Q: What does DFT (PBEsol) give for Ta3SbO10 (Pm)?
A: The lattice parameter along the a axis is 5.292 Å, the unit-cell edge length b is 3.536 Å, the unit-cell parameter c is 12.41 Å, the calculated density is 5.894 g/cm3, the average nearest-neighbour interatomic distance is 1.880 Å and the interaxial angle β in the conventional cell is 90.23 degrees.

Q: What does DFT (PBEsol) give for WC-type NbN (P-6m2) (at 12 GPa)?
A: The lattice parameter along the a axis is 2.899 Å, the unit-cell parameter c is 2.829 Å, the calculated density is 8.623 g/cm3, the average nearest-neighbour interatomic distance is 2.191 Å, the shortest N–neighbor distance in the first coordination shell is 2.191 Å and the longest N bond length in the first coordination shell is 2.191 Å.
Experiment gives NbN (WC type, P-6m2) at ambient pressure a = 2.95, c = 2.772 Å (N-deficient, NbN0.80-NbN0.90). Experiment gives NbN (cubic, Fm-3m) at ambient pressure a density of 8.47 g/cm³ (298 K).

Q: What does DFT (PBEsol) give for CaPbO2 (Pmma)?
A: The lattice parameter along the a axis is 4.867 Å, the unit-cell edge length b is 4.940 Å, the unit-cell parameter c is 5.275 Å, the calculated density is 7.314 g/cm3 and the average nearest-neighbour interatomic distance is 2.319 Å.

Q: What does r2SCAN meta-GGA give for ordered W0.5Mo0.5O3 (P4/nmm) (-1% biaxial strain in the (001) plane)?
A: The lattice parameter along the a axis is 5.241 Å, the unit-cell parameter c is 8.137 Å, the calculated density is 5.583 g/cm3, the average nearest-neighbour interatomic distance is 1.802 Å, the shortest W–neighbor distance in the first coordination shell is 1.735 Å and the longest W bond length in the first coordination shell is 1.889 Å.

Q: What does rev-vdW-DF2 give for Pb2InVO6 (Pmm2)?
A: The lattice parameter along the a axis is 3.785 Å, the unit-cell edge length b is 7.612 Å, the unit-cell parameter c is 5.104 Å, the calculated density is 7.635 g/cm3 and the average nearest-neighbour interatomic distance is 1.980 Å.

Task: estimate the DFT (PBEsol) result for Ge5C3 (P-43m).
Answer: lattice parameter along the a axis 4.854 Å, calculated density 5.795 g/cm3 and average nearest-neighbour interatomic distance 2.080 Å

Task: estimate the DFT (PBEsol) result for ordered Sn0.5Ge0.5 (F222) (-3.6% biaxial strain in the (100) plane).
Answer: lattice parameter along the a axis 3.154 Å, unit-cell edge length b 7.343 Å, unit-cell parameter c 22.68 Å, calculated density 7.259 g/cm3, average nearest-neighbour interatomic distance 2.694 Å and shortest Sn–neighbor distance in the first coordination shell 2.750 Å

Q: What does DFT (PBEsol) give for marcasite-type NiAs2 (+2.4% uniaxial strain along [010])?
A: The lattice parameter along the a axis is 4.687 Å, the unit-cell edge length b is 5.892 Å, the unit-cell parameter c is 3.517 Å, the calculated density is 7.130 g/cm3, the average nearest-neighbour interatomic distance is 2.359 Å and the shortest Ni–neighbor distance in the first coordination shell is 2.359 Å.
In experiments on NiAs2 (Pnnm), a = 4.758, b = 5.795, c = 3.545 Å (diffraction, on the paper's own axes). In experiments on unstrained NiAs2 (rammelsbergite, Pnnm), the density is 7.091 g/cm³ (calculated from cell, X-ray).

Q: What does PBE+D3(BJ) give for trigonal Se (P3221)?
A: The lattice parameter along the a axis is 4.042 Å, the unit-cell parameter c is 5.132 Å, the calculated density is 5.419 g/cm3, the average nearest-neighbour interatomic distance is 2.445 Å and the minimum nearest-neighbour distance for Se is 2.445 Å.
Experimentally, it has a = 4.366, c = 4.954 Å (hexagonal A8) and a density of 4.8 g/cm³ (grey, 298 K).

Q: What does DFT (PBEsol) give for HfZr2Nb2C2N3 (Imm2) (+0.8% uniaxial strain along [100])?
A: The lattice parameter along the a axis is 3.218 Å, the unit-cell edge length b is 4.501 Å, the unit-cell parameter c is 15.92 Å, the calculated density is 8.829 g/cm3, the average nearest-neighbour interatomic distance is 2.229 Å and the shortest C–neighbor distance in the first coordination shell is 2.185 Å.

Q: What does r2SCAN meta-GGA give for CdZn2S3 (P3m1) (-2.4% uniaxial strain along [1-100])?
A: The lattice parameter along the a axis is 3.848 Å, the unit-cell parameter c is 19.50 Å, the calculated density is 4.429 g/cm3, the average nearest-neighbour interatomic distance is 2.355 Å, the shortest S–neighbor distance in the first coordination shell is 2.317 Å and the longest S bond length in the first coordination shell is 2.527 Å.

Task: estimate the DFT (PBEsol) result for Ca2AsF (R-3m) (at 10 GPa).
Answer: lattice parameter along the a axis 4.945 Å, calculated density 4.053 g/cm3 and ⟨dNN⟩ (Ca site, 14-fold coordination) 3.072 Å

Q: What does DFT (PBEsol) give for shandite-type Ni3Sn2S2 (at 10 GPa)?
A: The lattice parameter along the a axis is 5.226 Å, the unit-cell parameter c is 12.80 Å, the calculated density is 7.857 g/cm3, the average nearest-neighbour interatomic distance is 2.285 Å, the shortest S–neighbor distance in the first coordination shell is 2.154 Å and the longest S bond length in the first coordination shell is 2.154 Å.
In the lab, Ni3Sn2S2 (R-3m) at ambient pressure shows a = 5.459, c = 13.169 Å (diffraction). In the lab, Ni3Sn2S2 (rhombohedral, R-3m) at ambient pressure shows a density of 6.97 g/cm³ (calculated from X-ray cell).

Task: estimate the DFT (PBEsol) result for CrGe2S3 (Immm).
Answer: lattice parameter along the a axis 3.674 Å, unit-cell edge length b 5.227 Å, unit-cell parameter c 11.07 Å, calculated density 4.585 g/cm3, average nearest-neighbour interatomic distance 2.546 Å and shortest Ge–neighbor distance in the first coordination shell 2.603 Å

Task: estimate the PBE+D3(BJ) result for ordered Hf0.5Zr0.5Se2 (C2/m) (+1.5% biaxial strain in the (100) plane).
Answer: lattice parameter along the a axis 13.71 Å, unit-cell edge length b 3.788 Å, unit-cell parameter c 6.548 Å, calculated density 6.508 g/cm3, average nearest-neighbour interatomic distance 2.682 Å and shortest Hf–neighbor distance in the first coordination shell 2.678 Å

Q: What does DFT (PBE) give for bcc Cr (remark: doubtful)?
A: The lattice parameter along the a axis is 2.849 Å, the calculated density is 7.468 g/cm3 and the average nearest-neighbour interatomic distance is 2.467 Å.
Experimentally, Cr (Im-3m) has a = 2.885 Å (bcc) and a density of 7140 kg/m³ (bcc).

Task: estimate the DFT (PBEsol) result for HfSn2SiO8 (Cmmm) (+3% biaxial strain in the (001) plane).
Answer: lattice parameter along the a axis 6.725 Å, unit-cell edge length b 6.784 Å, unit-cell parameter c 6.076 Å, calculated density 6.853 g/cm3, average nearest-neighbour interatomic distance 1.936 Å and shortest Sn–neighbor distance in the first coordination shell 2.054 Å

Q: What does r2SCAN meta-GGA give for NbRuO4 (Cmmm) (+1% biaxial strain in the (010) plane)?
A: The lattice parameter along the a axis is 6.573 Å, the unit-cell edge length b is 6.575 Å, the unit-cell parameter c is 3.157 Å, the calculated density is 6.278 g/cm3, the average nearest-neighbour interatomic distance is 2.013 Å and the shortest O–neighbor distance in the first coordination shell is 2.003 Å.

Q: What does DFT (PBEsol) give for Pr2CN2O2 (P-3m1) (remark: doubtful: the cell may not be fully relaxed)?
A: The lattice parameter along the a axis is 3.840 Å, the unit-cell parameter c is 8.245 Å, the calculated density is 5.579 g/cm3, the average nearest-neighbour interatomic distance is 1.847 Å, the shortest Pr–neighbor distance in the first coordination shell is 2.305 Å and the longest Pr bond length in the first coordination shell is 2.339 Å.
In the lab, it shows a = 3.914, c = 8.332 Å (powder X-ray diffraction).

Q: What does DFT (PBE) give for NaGdGa6 (P4/mmm)?
A: The lattice parameter along the a axis is 4.296 Å, the unit-cell parameter c is 8.591 Å, the calculated density is 6.269 g/cm3, the average nearest-neighbour interatomic distance is 3.012 Å, the shortest Ga–neighbor distance in the first coordination shell is 3.004 Å and the longest Ga bond length in the first coordination shell is 3.072 Å.

Q: What does DFT (PBE) give for Be2NiZnAl2 (Pm) (at 12 GPa)?
A: The lattice parameter along the a axis is 5.356 Å, the unit-cell edge length b is 4.714 Å, the unit-cell parameter c is 6.198 Å, the calculated density is 4.543 g/cm3, the average nearest-neighbour interatomic distance is 2.213 Å and the shortest Ni–neighbor distance in the first coordination shell is 2.189 Å.

Task: estimate the DFT (PBEsol) result for Pb2HfZrO6 (P4/mmm).
Answer: lattice parameter along the a axis 4.125 Å, unit-cell parameter c 8.252 Å, calculated density 9.227 g/cm3, average nearest-neighbour interatomic distance 2.228 Å, shortest Zr–neighbor distance in the first coordination shell 2.062 Å and longest Zr bond length in the first coordination shell 2.077 Å

Q: What does DFT (PBEsol) give for In2PAs (P-4m2)?
A: The lattice parameter along the a axis is 4.226 Å, the unit-cell parameter c is 5.963 Å, the calculated density is 5.233 g/cm3, the average nearest-neighbour interatomic distance is 2.572 Å, the shortest In–neighbor distance in the first coordination shell is 2.558 Å and the longest In bond length in the first coordination shell is 2.614 Å.

Q: What does DFT (PBE) give for zincblende BeO?
A: The lattice parameter along the a axis is 3.829 Å, the calculated density is 2.960 g/cm3, the average nearest-neighbour interatomic distance is 1.658 Å, the shortest O–neighbor distance in the first coordination shell is 1.658 Å and the longest O bond length in the first coordination shell is 1.658 Å.
Experiment gives BeO (bromellite, P63mc) a density of 3.02 g/cm³.